Relaxed structures from a DFT study of Mo on Sb's site in Sb2S3 (Pnma)

They can include metastable forms and reference structures, such as a clean host or a free molecule. Learned potentials proposed many of the starting structures, and made any amorphous part.

A periodic cell (MoS36Sb23, charge +3), relaxed in r2SCAN+rVV10 with forces of up to 0.17 eV/Å left:
60
Lattice="0 0 -11.2231 0 -11.4668 0 -11.522 0 0" pbc="T T T"
Sb -7.611 -10.296 -11.216
Sb -5.479 -6.963 -10.541
Sb -9.339 -6.856 -10.46
S -10.424 -0.743 -10.544
Sb -1.605 -7.027 -10.38
S -2.247 -1.461 -10.156
S -5.878 -1.525 -10.089
S -1.493 -9.477 -9.702
S -9.577 -9.212 -9.655
S -5.556 -9.268 -9.536
Sb -0.204 -2.231 -8.972
Sb -4.002 -2.676 -8.879
S -3.51 -6.454 -8.729
S -7.524 -6.336 -8.733
S -11.372 -6.302 -8.65
Sb -7.704 -2.502 -8.647
S -7.916 -0.422 -7.353
S -3.996 -0.596 -7.349
S -0.168 -0.42 -7.273
Sb -7.535 -8.355 -7.197
Sb -3.672 -8.465 -7.113
Sb -11.323 -8.359 -7.144
S -6.117 -3.367 -6.82
S -1.986 -3.445 -6.671
S -9.753 -3.463 -6.545
S -5.562 -7.272 -6.009
S -9.426 -7.226 -5.934
S -1.759 -7.318 -5.802
Sb -2.142 -1.212 -5.617
Sb -5.943 -1.149 -5.634
Sb -9.808 -1.201 -5.516
Sb -0.176 -4.521 -4.939
Sb -7.909 -4.567 -4.824
Sb -3.976 -4.641 -4.701
S -3.659 -10.069 -4.478
S -11.333 -10.048 -4.542
S -7.53 -10.031 -4.496
S -4.08 -2.305 -3.957
S -7.808 -2.321 -3.808
S -0.157 -2.319 -3.816
Sb -1.714 -8.882 -3.403
Sb -9.428 -8.867 -3.299
Sb -5.605 -8.923 -3.227
S -9.747 -5.226 -3.108
S -2.098 -5.2 -3.092
S -5.866 -5.269 -3.046
S -5.616 -10.964 -1.721
S -9.546 -10.831 -1.729
S -1.521 -10.884 -1.568
Sb -9.745 -3.199 -1.647
Sb -5.886 -3.26 -1.501
Sb -2.064 -3.183 -1.487
S -11.264 -8.082 -1.074
S -7.506 -8.006 -0.975
S -3.675 -8.016 -1.026
S -7.843 -4.272 -0.286
S -0.165 -4.269 -0.291
S -3.929 -4.365 -0.227
Mo -11.393 -10.163 -0.124
Sb -3.75 -10.271 -0.027

A periodic cell (MoS36Sb23, charge +1, atomic moments summing to 1.7 μB), relaxed in r2SCAN+rVV10 with forces of up to 0.13 eV/Å left:
60
Lattice="0 0 -11.2231 0 -11.4668 0 -11.522 0 0" pbc="T T T"
Sb -3.59 -10.329 -11.187
Sb -1.627 -6.998 -10.562
Sb -9.396 -6.9 -10.568
Sb -5.499 -6.97 -10.484
S -10.322 -0.933 -10.514
S -5.881 -1.526 -10.055
S -2.207 -1.477 -10.139
S -1.515 -9.375 -9.697
S -9.575 -9.237 -9.691
S -5.591 -9.249 -9.496
Sb -0.158 -2.322 -8.988
Sb -3.992 -2.671 -8.856
S -11.352 -6.296 -8.766
S -7.542 -6.328 -8.775
S -3.578 -6.424 -8.749
Sb -7.715 -2.513 -8.635
S -3.991 -0.596 -7.342
S -0.183 -0.476 -7.288
S -7.936 -0.424 -7.343
Sb -3.663 -8.385 -7.167
Sb -11.344 -8.285 -7.185
Sb -7.53 -8.308 -7.206
S -6.118 -3.369 -6.808
S -2.04 -3.488 -6.578
S -9.77 -3.465 -6.511
S -5.576 -7.268 -5.979
S -9.429 -7.17 -5.944
S -1.755 -7.244 -5.899
Sb -2.158 -1.21 -5.604
Sb -5.982 -1.142 -5.618
Sb -9.851 -1.181 -5.517
Sb -0.186 -4.535 -4.892
Sb -7.93 -4.569 -4.776
Sb -3.972 -4.63 -4.692
S -11.344 -10.013 -4.557
S -3.638 -10.103 -4.476
S -7.543 -10.028 -4.534
S -4.106 -2.299 -3.933
S -7.806 -2.294 -3.81
S -0.168 -2.31 -3.798
Sb -9.446 -8.868 -3.281
Sb -1.72 -8.95 -3.261
Sb -5.598 -8.994 -3.235
S -9.746 -5.195 -3.065
S -2.111 -5.195 -3.061
S -5.892 -5.248 -3.011
S -5.604 -11.015 -1.744
S -9.52 -10.874 -1.744
S -1.54 -10.904 -1.589
Sb -9.745 -3.119 -1.614
Sb -5.909 -3.222 -1.503
Sb -2.085 -3.148 -1.48
S -11.31 -8.009 -1.084
S -7.476 -8.051 -1.027
S -3.668 -8.086 -1.016
S -7.858 -4.222 -0.263
S -0.149 -4.244 -0.328
S -3.945 -4.326 -0.23
Mo -11.237 -10.22 -0.097
Sb -7.508 -10.319 -0.033

A periodic cell (MoS36Sb23, charge -1, atomic moments summing to 2 μB), relaxed in r2SCAN+rVV10:
60
Lattice="0 0 -11.2231 0 -11.4668 0 -11.522 0 0" pbc="T T T"
Sb -9.415 -6.897 -10.554
Sb -1.633 -6.939 -10.606
S -10.461 -0.976 -10.599
Sb -5.525 -6.954 -10.441
S -5.9 -1.469 -10.11
S -2.256 -1.478 -10.097
S -1.559 -9.309 -9.701
S -9.545 -9.22 -9.655
S -5.608 -9.204 -9.431
Sb -0.184 -2.376 -9.045
Sb -4.076 -2.66 -8.864
Sb -7.832 -2.532 -8.922
S -11.37 -6.279 -8.776
S -3.616 -6.354 -8.732
S -7.566 -6.282 -8.742
S -7.799 -0.567 -7.324
S -4.017 -0.624 -7.304
S -0.145 -0.501 -7.306
Sb -11.357 -8.258 -7.187
Sb -7.533 -8.296 -7.245
Sb -3.673 -8.322 -7.185
S -9.717 -3.496 -6.514
S -5.905 -3.501 -6.481
S -2.042 -3.494 -6.547
S -5.598 -7.252 -5.968
S -9.455 -7.156 -5.954
S -1.757 -7.185 -5.925
Sb -9.777 -1.202 -5.612
Sb -2.113 -1.223 -5.589
Sb -5.94 -1.209 -5.542
Sb -7.889 -4.573 -4.801
Sb -4.032 -4.594 -4.803
Sb -0.178 -4.582 -4.8
S -7.575 -10.011 -4.575
S -3.673 -10.076 -4.514
S -11.377 -9.997 -4.532
S -7.816 -2.326 -3.762
S -3.96 -2.33 -3.793
S -0.127 -2.311 -3.801
Sb -5.622 -9.009 -3.272
Sb -9.453 -8.873 -3.297
Sb -1.76 -8.961 -3.223
S -5.873 -5.258 -3.024
S -9.741 -5.209 -3.032
S -2.039 -5.221 -3.026
S -5.625 -11.015 -1.782
S -9.504 -10.84 -1.742
S -1.59 -10.928 -1.616
Sb -5.873 -3.225 -1.556
Sb -9.752 -3.129 -1.604
Sb -2.039 -3.198 -1.544
S -11.362 -7.948 -1.085
S -3.703 -8.06 -1.016
S -7.493 -8.045 -1.018
S -7.82 -4.222 -0.273
S -0.103 -4.249 -0.251
S -3.936 -4.314 -0.246
Sb -7.53 -10.33 -0.069
Sb -3.555 -10.324 -0.003
Mo -11.25 -10.175 -0.04

A periodic cell (MoS36Sb23, charge -1, atomic moments summing to 3 μB), relaxed in r2SCAN+rVV10 with forces of up to 0.19 eV/Å left:
60
Lattice="0 0 -11.2231 0 -11.4668 0 -11.522 0 0" pbc="T T T"
Sb -9.439 -6.894 -10.577
Sb -1.653 -6.947 -10.604
Sb -5.542 -6.957 -10.456
S -10.376 -0.916 -10.528
S -5.898 -1.485 -10.094
S -2.229 -1.464 -10.112
S -1.572 -9.313 -9.71
S -9.563 -9.212 -9.67
S -5.616 -9.213 -9.457
Sb -0.139 -2.364 -9.066
Sb -4.041 -2.652 -8.871
Sb -7.799 -2.605 -8.884
S -11.379 -6.28 -8.783
S -7.575 -6.305 -8.752
S -3.616 -6.384 -8.745
S -7.816 -0.594 -7.332
S -3.993 -0.617 -7.307
S -0.146 -0.518 -7.289
Sb -3.683 -8.351 -7.182
Sb -11.377 -8.276 -7.211
Sb -7.545 -8.311 -7.241
S -9.72 -3.503 -6.502
S -5.894 -3.509 -6.5
S -2.03 -3.504 -6.532
S -5.601 -7.26 -5.975
S -9.461 -7.17 -5.972
S -1.77 -7.197 -5.938
Sb -9.762 -1.206 -5.597
Sb -5.929 -1.222 -5.565
Sb -2.093 -1.227 -5.588
Sb -7.887 -4.574 -4.772
Sb -4.014 -4.585 -4.798
Sb -0.168 -4.576 -4.79
S -11.388 -9.993 -4.55
S -7.584 -10.022 -4.561
S -3.664 -10.083 -4.496
S -7.8 -2.316 -3.766
S -3.968 -2.326 -3.787
S -0.129 -2.312 -3.782
Sb -5.628 -9.005 -3.257
Sb -9.47 -8.864 -3.309
Sb -1.762 -8.94 -3.236
S -9.731 -5.184 -3.012
S -5.871 -5.246 -3.015
S -2.036 -5.215 -3.014
S -5.631 -11.013 -1.78
S -9.534 -10.84 -1.757
S -1.596 -10.926 -1.632
Sb -9.736 -3.093 -1.569
Sb -5.867 -3.209 -1.542
Sb -2.045 -3.177 -1.543
S -11.363 -7.929 -1.096
S -3.713 -8.069 -1.023
S -7.497 -8.044 -1.031
S -7.815 -4.223 -0.266
S -0.088 -4.225 -0.251
S -3.932 -4.307 -0.24
Sb -7.571 -10.321 -0.055
Mo -11.29 -10.15 -0.081
Sb -3.581 -10.332 -0.007

A periodic cell (MoS36Sb23, charge -2, atomic moments summing to 2.5 μB), relaxed in r2SCAN+rVV10 with forces of up to 0.21 eV/Å left:
60
Lattice="0 0 -11.2231 0 -11.4668 0 -11.522 0 0" pbc="T T T"
S -10.437 -0.855 -10.756
Sb -1.782 -6.943 -10.655
Sb -9.536 -6.873 -10.615
Sb -5.633 -6.99 -10.524
S -2.337 -1.422 -10.243
S -6.06 -1.511 -10.059
S -1.64 -9.314 -9.763
S -9.655 -9.204 -9.737
S -5.712 -9.218 -9.474
Sb -4.069 -2.62 -9.02
Sb -11.08 -2.447 -9.047
S -3.68 -6.398 -8.792
S -11.452 -6.277 -8.826
S -7.661 -6.322 -8.798
Sb -7.962 -2.806 -8.686
Sb -7.603 -8.314 -7.275
S -7.811 -0.687 -7.31
S -11.439 -0.577 -7.284
S -3.916 -0.634 -7.316
Sb -11.435 -8.254 -7.235
Sb -3.743 -8.346 -7.212
S -1.946 -3.562 -6.479
S -5.793 -3.561 -6.406
S -9.606 -3.525 -6.335
S -5.662 -7.234 -6.03
S -1.832 -7.169 -5.972
S -9.521 -7.141 -6.014
Sb -5.774 -1.267 -5.564
Sb -1.968 -1.271 -5.634
Sb -9.645 -1.184 -5.51
Sb -7.738 -4.608 -4.683
Sb -3.878 -4.584 -4.694
Sb -0.145 -4.594 -4.671
S -7.646 -9.991 -4.608
S -11.453 -9.932 -4.581
S -3.727 -10.067 -4.535
S -3.876 -2.279 -3.766
S -7.669 -2.356 -3.661
S -0.076 -2.308 -3.724
Sb -9.523 -8.795 -3.369
Sb -5.682 -9.012 -3.269
Sb -1.847 -8.893 -3.266
S -9.658 -5.213 -2.954
S -5.762 -5.236 -2.909
S -1.98 -5.168 -2.911
S -5.709 -11.032 -1.822
S -9.602 -10.776 -1.837
S -1.681 -10.902 -1.692
Sb -9.683 -3.091 -1.59
Sb -5.842 -3.166 -1.459
Sb -1.992 -3.039 -1.323
S -11.448 -7.893 -1.165
S -3.783 -8.063 -1.058
S -7.554 -8.035 -1.065
S -3.875 -4.317 -0.183
S -11.509 -4.215 -0.201
S -7.784 -4.212 -0.219
Sb -7.68 -10.332 -0.099
Mo -11.372 -10.112 -0.148
Sb -3.625 -10.399 -0.025

A periodic cell (MoS36Sb23, atomic moments summing to 2.5 μB), relaxed in r2SCAN+rVV10 with forces of up to 0.13 eV/Å left:
60
Lattice="0 0 -11.2231 0 -11.4668 0 -11.522 0 0" pbc="T T T"
Sb -3.545 -10.351 -11.208
Sb -1.652 -6.992 -10.582
Sb -9.424 -6.915 -10.573
Sb -5.532 -6.984 -10.46
S -10.258 -1.018 -10.456
S -5.872 -1.517 -10.053
S -2.183 -1.49 -10.144
S -1.536 -9.35 -9.683
S -9.527 -9.227 -9.654
S -5.598 -9.228 -9.449
Sb -0.137 -2.393 -9.015
Sb -3.987 -2.669 -8.852
S -3.588 -6.405 -8.755
S -11.36 -6.281 -8.784
S -7.552 -6.293 -8.766
Sb -7.731 -2.484 -8.662
S -3.978 -0.594 -7.353
S -0.189 -0.511 -7.311
S -7.923 -0.411 -7.341
Sb -3.663 -8.36 -7.17
Sb -11.352 -8.262 -7.2
Sb -7.526 -8.29 -7.231
S -6.116 -3.358 -6.813
S -2.052 -3.499 -6.552
S -9.759 -3.465 -6.508
S -5.578 -7.258 -5.975
S -9.439 -7.159 -5.951
S -1.755 -7.202 -5.926
Sb -2.15 -1.206 -5.609
Sb -5.979 -1.14 -5.616
Sb -9.87 -1.172 -5.535
Sb -0.167 -4.544 -4.872
Sb -7.924 -4.564 -4.771
Sb -3.959 -4.626 -4.71
S -7.553 -10.03 -4.557
S -3.651 -10.113 -4.49
S -11.365 -10.015 -4.548
S -4.095 -2.301 -3.928
S -7.801 -2.281 -3.814
S -0.166 -2.302 -3.808
Sb -5.606 -9.018 -3.25
Sb -9.457 -8.901 -3.272
Sb -1.741 -8.991 -3.207
S -9.736 -5.173 -3.055
S -2.107 -5.186 -3.063
S -5.89 -5.241 -3.007
S -5.6 -11.028 -1.77
S -9.499 -10.886 -1.732
S -1.559 -10.967 -1.604
Sb -9.749 -3.076 -1.581
Sb -5.909 -3.211 -1.52
Sb -2.087 -3.134 -1.478
S -11.332 -8.004 -1.086
S -7.477 -8.068 -1.028
S -3.68 -8.097 -1.015
S -0.146 -4.252 -0.341
S -7.858 -4.197 -0.263
S -3.943 -4.32 -0.243
Sb -7.519 -10.342 -0.047
Mo -11.231 -10.198 -0.034

A periodic cell (MoS36Sb23, charge +2, atomic moments summing to 0.9 μB), relaxed in r2SCAN+rVV10 with forces of up to 0.15 eV/Å left:
60
Lattice="0 0 -11.2231 0 -11.4668 0 -11.522 0 0" pbc="T T T"
S -10.373 -0.836 -10.551
Sb -5.498 -6.965 -10.487
Sb -1.636 -6.993 -10.514
Sb -9.373 -6.901 -10.484
S -2.215 -1.462 -10.153
S -5.862 -1.525 -10.064
S -1.507 -9.417 -9.739
S -9.578 -9.252 -9.671
S -5.571 -9.288 -9.535
Sb -0.153 -2.248 -8.991
Sb -3.971 -2.673 -8.866
S -3.573 -6.463 -8.721
S -7.522 -6.361 -8.737
S -11.376 -6.303 -8.711
Sb -7.694 -2.505 -8.637
S -3.975 -0.603 -7.339
S -7.916 -0.426 -7.339
S -0.168 -0.439 -7.275
Sb -7.543 -8.359 -7.165
Sb -11.341 -8.33 -7.203
Sb -3.694 -8.44 -7.134
S -6.101 -3.367 -6.812
S -2.01 -3.474 -6.6
S -9.752 -3.463 -6.523
S -5.583 -7.281 -5.972
S -9.441 -7.203 -5.96
S -1.77 -7.301 -5.834
Sb -2.128 -1.214 -5.604
Sb -5.943 -1.148 -5.618
Sb -9.81 -1.196 -5.508
Sb -0.17 -4.525 -4.907
Sb -7.906 -4.566 -4.798
Sb -3.967 -4.629 -4.697
S -3.665 -10.081 -4.483
S -11.339 -10.025 -4.546
S -7.545 -10.023 -4.504
S -4.087 -2.301 -3.937
S -7.795 -2.302 -3.814
S -0.148 -2.316 -3.794
Sb -1.724 -8.886 -3.408
Sb -9.444 -8.829 -3.284
Sb -5.614 -8.945 -3.233
S -9.73 -5.209 -3.083
S -2.099 -5.196 -3.074
S -5.875 -5.252 -3.022
S -5.613 -10.983 -1.732
S -9.555 -10.823 -1.745
S -1.522 -10.902 -1.603
Sb -9.734 -3.163 -1.616
Sb -5.894 -3.242 -1.488
Sb -2.064 -3.169 -1.472
S -11.299 -8.023 -1.065
S -7.508 -8.036 -0.997
S -3.68 -8.033 -1.031
S -7.841 -4.253 -0.256
S -0.14 -4.264 -0.312
Mo -11.367 -10.206 -0.176
S -3.932 -4.349 -0.219
Sb -7.58 -10.311 -0.008
Sb -3.705 -10.274 -0.009

A periodic cell (MoS36Sb23, charge +3), relaxed in r2SCAN+rVV10 with forces of up to 0.15 eV/Å left:
60
Lattice="0 0 -11.2231 0 -11.4668 0 -11.522 0 0" pbc="T T T"
Sb -3.892 -10.367 -11.219
Sb -11.516 -10.279 -11.174
Sb -9.446 -6.842 -10.564
Sb -2.087 -6.817 -10.541
Sb -5.762 -6.803 -10.337
S -9.621 -1.402 -10.21
S -5.794 -1.445 -10.215
S -1.965 -1.413 -10.209
S -5.762 -9.1 -9.306
S -9.857 -8.938 -9.168
S -1.649 -8.929 -9.149
Sb -7.711 -2.495 -8.905
Sb -3.862 -2.503 -8.902
Sb -0.028 -2.426 -8.921
S -11.472 -5.855 -8.662
S -7.697 -6.232 -8.62
S -3.832 -6.225 -8.617
Mo -11.511 -7.765 -7.673
Sb -7.688 -8.416 -7.359
S -7.701 -0.493 -7.372
S -3.863 -0.498 -7.38
S -0.018 -0.442 -7.364
Sb -3.823 -8.405 -7.338
S -9.608 -3.424 -6.659
S -5.773 -3.438 -6.665
S -1.932 -3.426 -6.675
S -1.665 -7.515 -6.153
S -9.859 -7.627 -6.111
S -5.747 -7.351 -5.956
Sb -1.94 -1.185 -5.659
Sb -9.626 -1.174 -5.647
Sb -5.783 -1.201 -5.615
Sb -7.698 -4.577 -4.954
Sb -11.52 -4.593 -4.878
Sb -3.838 -4.577 -4.942
S -7.685 -10.037 -4.495
S -3.84 -10.028 -4.525
S -11.519 -10.187 -4.312
S -7.671 -2.351 -3.898
S -3.88 -2.353 -3.889
S -0.016 -2.345 -3.883
Sb -5.762 -8.726 -3.582
Sb -9.629 -8.965 -3.212
Sb -1.884 -8.969 -3.239
S -9.6 -5.268 -3.178
S -5.77 -5.292 -3.197
S -1.925 -5.268 -3.178
S -9.551 -10.951 -1.65
S -1.978 -10.931 -1.652
S -5.739 -10.836 -1.68
Sb -5.758 -3.352 -1.623
Sb -9.604 -3.254 -1.64
Sb -1.912 -3.258 -1.643
S -11.515 -8.011 -0.948
S -7.691 -7.995 -0.825
S -3.822 -7.977 -0.791
S -11.513 -4.305 -0.376
S -7.717 -4.391 -0.305
S -3.786 -4.408 -0.316
Sb -7.599 -10.383 -0.011

A periodic cell (MoS36Sb23, charge +1, atomic moments summing to 1.7 μB), relaxed in r2SCAN+rVV10 with forces of up to 0.16 eV/Å left:
60
Lattice="0 0 -11.2231 0 -11.4668 0 -11.522 0 0" pbc="T T T"
Sb -11.487 -10.255 -11.187
Sb -7.58 -10.296 -11.22
Sb -9.536 -6.787 -10.517
Sb -5.757 -6.858 -10.383
Sb -2.008 -6.866 -10.417
S -5.787 -1.455 -10.201
S -9.628 -1.431 -10.208
S -1.963 -1.437 -10.207
S -5.76 -9.14 -9.42
S -9.805 -8.936 -9.246
S -1.689 -9.018 -9.143
Sb -7.718 -2.532 -8.925
Sb -3.856 -2.545 -8.928
Sb -0.026 -2.497 -8.938
S -11.471 -5.977 -8.717
S -7.694 -6.241 -8.63
S -3.857 -6.236 -8.624
Mo -0.002 -7.926 -7.608
S -7.702 -0.527 -7.397
S -3.859 -0.536 -7.398
S -0.019 -0.489 -7.393
Sb -7.704 -8.392 -7.297
Sb -3.764 -8.339 -7.171
S -5.776 -3.463 -6.657
S -1.922 -3.454 -6.664
S -9.611 -3.443 -6.669
S -9.818 -7.642 -6.047
S -1.757 -7.344 -6.038
S -5.766 -7.267 -5.879
Sb -9.639 -1.192 -5.663
Sb -1.945 -1.199 -5.663
Sb -5.783 -1.206 -5.65
Sb -7.679 -4.585 -4.922
Sb -3.836 -4.583 -4.927
Sb -0.012 -4.613 -4.896
S -7.672 -10.053 -4.488
S -3.872 -10.04 -4.528
S -0.018 -10.19 -4.376
S -7.684 -2.336 -3.907
S -3.858 -2.328 -3.919
S -0.01 -2.346 -3.915
Sb -5.775 -8.749 -3.527
Sb -1.889 -8.952 -3.287
Sb -9.653 -8.97 -3.236
S -9.602 -5.258 -3.158
S -5.76 -5.224 -3.162
S -1.922 -5.236 -3.161
S -9.559 -10.946 -1.673
S -5.729 -10.853 -1.684
S -1.965 -10.911 -1.684
Sb -9.594 -3.23 -1.645
Sb -5.742 -3.243 -1.606
Sb -1.915 -3.214 -1.633
S -0.004 -7.999 -0.966
S -7.721 -7.99 -0.881
S -3.775 -7.967 -0.823
S -11.519 -4.284 -0.375
S -7.674 -4.329 -0.343
S -3.8 -4.348 -0.333
Sb -3.893 -10.316 -0.007

A periodic cell (MoS36Sb23, charge -1, atomic moments summing to 2 μB), relaxed in r2SCAN+rVV10:
60
Lattice="0 0 -11.2231 0 -11.4668 0 -11.522 0 0" pbc="T T T"
Sb -3.898 -10.337 -11.213
Sb -5.738 -6.944 -10.425
Sb -9.634 -6.856 -10.232
Sb -1.833 -6.869 -10.228
S -9.637 -1.521 -10.225
S -5.789 -1.497 -10.198
S -1.944 -1.544 -10.209
S -5.829 -9.216 -9.432
S -9.723 -9.021 -8.984
S -1.685 -9.026 -8.954
Sb -0.02 -2.686 -8.977
Sb -7.718 -2.589 -8.951
Sb -3.869 -2.62 -8.952
S -7.591 -6.217 -8.561
S -3.9 -6.243 -8.556
S -11.486 -6.147 -8.525
S -0.015 -0.636 -7.507
S -7.697 -0.546 -7.453
S -3.85 -0.582 -7.449
Sb -7.691 -8.309 -7.217
Sb -3.745 -8.34 -7.223
Mo -11.435 -8.23 -7.222
S -9.598 -3.487 -6.666
S -5.771 -3.468 -6.659
S -1.922 -3.484 -6.671
S -1.845 -7.352 -5.885
S -9.565 -7.202 -5.906
S -5.7 -7.224 -5.759
Sb -9.667 -1.153 -5.743
Sb -5.791 -1.214 -5.674
Sb -1.933 -1.208 -5.72
S -11.221 -9.96 -5.322
Sb -11.503 -4.573 -4.911
Sb -7.688 -4.57 -4.904
Sb -3.847 -4.612 -4.883
S -3.902 -10.145 -4.535
S -7.64 -10.042 -4.48
S -7.672 -2.297 -3.909
S -3.837 -2.314 -3.936
S -0.012 -2.303 -3.931
Sb -9.699 -8.824 -3.729
Sb -5.698 -8.703 -3.568
Sb -2.121 -8.723 -3.521
S -9.597 -5.201 -3.154
S -1.912 -5.222 -3.152
S -5.75 -5.2 -3.124
S -9.724 -10.905 -1.899
S -1.946 -10.856 -1.782
S -5.729 -10.898 -1.68
Sb -9.582 -3.19 -1.612
Sb -5.747 -3.196 -1.596
Sb -1.913 -3.218 -1.605
S -7.752 -7.959 -0.902
S -0.001 -7.938 -0.762
S -3.738 -8.006 -0.715
S -11.499 -4.338 -0.388
S -7.667 -4.318 -0.357
S -3.821 -4.339 -0.348
Sb -7.676 -10.266 -0.153
Sb -0.02 -10.339 -0.223

A periodic cell (MoS36Sb23, charge -1, atomic moments summing to 3 μB), relaxed in r2SCAN+rVV10 with forces of up to 0.12 eV/Å left:
60
Lattice="0 0 -11.2231 0 -11.4668 0 -11.522 0 0" pbc="T T T"
Sb -5.75 -6.946 -10.439
Sb -9.639 -6.854 -10.248
Sb -1.838 -6.879 -10.242
S -9.64 -1.523 -10.214
S -5.789 -1.494 -10.196
S -1.939 -1.545 -10.198
S -5.823 -9.218 -9.452
S -9.727 -9.008 -8.979
S -1.699 -9.035 -8.963
Sb -0.018 -2.691 -8.966
Sb -7.714 -2.584 -8.94
Sb -3.87 -2.615 -8.947
S -7.583 -6.221 -8.571
S -3.905 -6.25 -8.571
S -11.505 -6.153 -8.525
S -0.015 -0.643 -7.493
S -3.851 -0.582 -7.439
S -7.698 -0.543 -7.444
Sb -7.688 -8.313 -7.218
Sb -3.761 -8.345 -7.241
Mo -11.438 -8.244 -7.229
S -9.594 -3.492 -6.659
S -1.924 -3.487 -6.66
S -5.773 -3.47 -6.649
S -1.869 -7.326 -5.904
S -9.564 -7.202 -5.918
S -5.695 -7.209 -5.771
Sb -5.792 -1.218 -5.669
Sb -1.934 -1.213 -5.707
Sb -9.671 -1.15 -5.734
S -11.225 -10.003 -5.28
Sb -11.498 -4.57 -4.914
Sb -7.688 -4.567 -4.9
Sb -3.844 -4.619 -4.86
S -3.893 -10.129 -4.523
S -7.632 -10.037 -4.5
S -7.668 -2.302 -3.895
S -3.837 -2.318 -3.92
S -0.011 -2.302 -3.928
Sb -9.686 -8.841 -3.737
Sb -5.698 -8.689 -3.591
Sb -2.124 -8.654 -3.568
S -9.596 -5.201 -3.148
S -5.749 -5.207 -3.113
S -1.91 -5.215 -3.137
S -9.723 -10.891 -1.902
S -1.929 -10.859 -1.791
S -5.737 -10.872 -1.688
Sb -9.58 -3.198 -1.6
Sb -5.745 -3.198 -1.597
Sb -1.91 -3.209 -1.587
S -7.769 -7.969 -0.893
S -3.736 -8.013 -0.753
S -11.516 -7.945 -0.772
S -11.5 -4.348 -0.376
S -7.664 -4.319 -0.35
S -3.817 -4.333 -0.338
Sb -0.021 -10.344 -0.216
Sb -7.675 -10.279 -0.142
Sb -3.865 -10.343 -0.025

A periodic cell (MoS36Sb23, charge -3, atomic moments summing to 2 μB), relaxed in r2SCAN+rVV10 with forces of up to 0.21 eV/Å left:
60
Lattice="0 0 -11.2231 0 -11.4668 0 -11.522 0 0" pbc="T T T"
Sb -5.869 -7.026 -10.424
Sb -1.905 -6.823 -10.332
Sb -9.714 -6.965 -10.216
S -9.643 -1.607 -10.2
S -1.936 -1.643 -10.19
S -5.795 -1.609 -10.147
S -5.856 -9.325 -9.454
S -9.795 -9.076 -8.885
Sb -0.001 -2.775 -8.882
Sb -7.74 -2.67 -8.857
Sb -3.849 -2.723 -8.882
S -1.681 -9.051 -8.831
S -3.93 -6.312 -8.655
S -7.611 -6.287 -8.581
S -0.01 -6.181 -8.532
S -0.018 -0.664 -7.537
S -7.693 -0.555 -7.485
S -3.821 -0.617 -7.476
Sb -3.703 -8.426 -7.357
Mo -11.483 -8.221 -7.216
Sb -7.751 -8.377 -7.07
S -9.617 -3.44 -6.664
S -5.767 -3.44 -6.665
S -1.912 -3.475 -6.634
S -1.938 -7.229 -5.973
S -9.609 -7.199 -5.893
S -5.723 -7.102 -5.839
Sb -1.856 -1.16 -5.733
Sb -9.566 -1.044 -5.703
Sb -5.734 -1.187 -5.644
S -11.411 -9.946 -5.335
Sb -11.493 -4.508 -4.864
Sb -7.718 -4.529 -4.892
Sb -3.866 -4.553 -4.787
S -7.807 -10.086 -4.64
S -3.869 -10.098 -4.584
S -7.693 -2.213 -3.98
S -11.52 -2.252 -3.898
S -3.865 -2.237 -3.916
Sb -9.762 -8.984 -3.723
Sb -5.323 -8.271 -3.671
Sb -2.406 -8.284 -3.669
S -9.571 -5.164 -3.133
S -1.919 -5.166 -3.125
S -5.798 -5.1 -3.083
S -9.797 -11.037 -1.988
S -1.915 -10.997 -1.807
S -5.595 -10.951 -1.652
Sb -9.522 -3.164 -1.512
Sb -1.915 -3.196 -1.398
Sb -5.821 -3.1 -1.441
S -7.801 -8.099 -0.834
S -0.003 -8.025 -0.767
S -3.68 -8.086 -0.686
S -11.477 -4.391 -0.369
Sb -11.517 -10.453 -0.29
S -3.75 -4.451 -0.252
S -7.671 -4.397 -0.293
Sb -3.703 -10.481 -0.084
Sb -7.46 -10.379 -0.063

A periodic cell (MoS36Sb23, charge -3, atomic moments summing to 3 μB), relaxed in r2SCAN+rVV10 with forces of up to 0.13 eV/Å left:
60
Lattice="0 0 -11.2231 0 -11.4668 0 -11.522 0 0" pbc="T T T"
Sb -5.7 -6.963 -10.301
Sb -9.598 -6.855 -10.24
Sb -1.886 -6.842 -10.236
S -9.671 -1.586 -10.215
S -1.988 -1.615 -10.179
S -5.821 -1.533 -10.173
S -5.69 -9.199 -9.282
S -9.744 -9.009 -8.96
S -1.749 -9.017 -9.039
Sb -0.061 -2.806 -9.005
Sb -3.908 -2.675 -8.881
Sb -7.738 -2.622 -8.928
S -11.478 -6.114 -8.568
S -7.614 -6.244 -8.477
S -3.848 -6.246 -8.489
S -0.001 -0.744 -7.568
S -7.737 -0.561 -7.468
S -3.869 -0.557 -7.471
Mo -0.029 -8.229 -7.325
Sb -7.729 -8.36 -7.128
Sb -3.811 -8.394 -7.052
S -1.966 -3.509 -6.705
S -9.609 -3.496 -6.64
S -5.797 -3.434 -6.635
S -9.701 -7.331 -5.861
S -1.81 -7.143 -5.917
S -5.734 -7.218 -5.762
Sb -1.846 -1.131 -5.795
S -0.38 -10.091 -5.666
Sb -9.596 -1.183 -5.742
Sb -5.678 -1.09 -5.627
Sb -7.726 -4.583 -4.898
Sb -0.053 -4.603 -4.855
Sb -3.914 -4.541 -4.949
S -4.066 -10.159 -4.66
S -7.815 -10.067 -4.488
Sb -1.128 -8.584 -3.862
S -7.735 -2.302 -3.912
S -3.885 -2.274 -3.941
S -0.048 -2.295 -3.909
Sb -5.818 -8.881 -3.614
Sb -9.657 -8.458 -3.426
S -9.639 -5.168 -3.125
S -5.786 -5.187 -3.137
S -1.971 -5.193 -3.146
S -1.8 -10.871 -1.719
S -9.634 -10.798 -1.744
S -5.73 -10.914 -1.645
Sb -5.762 -3.207 -1.585
Sb -1.939 -3.175 -1.614
Sb -9.59 -3.107 -1.625
S -3.747 -7.966 -0.779
S -7.667 -8.009 -0.725
S -11.469 -7.93 -0.696
S -7.698 -4.327 -0.381
S -3.853 -4.345 -0.354
S -0.001 -4.306 -0.427
Sb -11.504 -10.338 -0.071
Sb -3.76 -10.298 -0.067
Sb -7.638 -10.335 -0.034
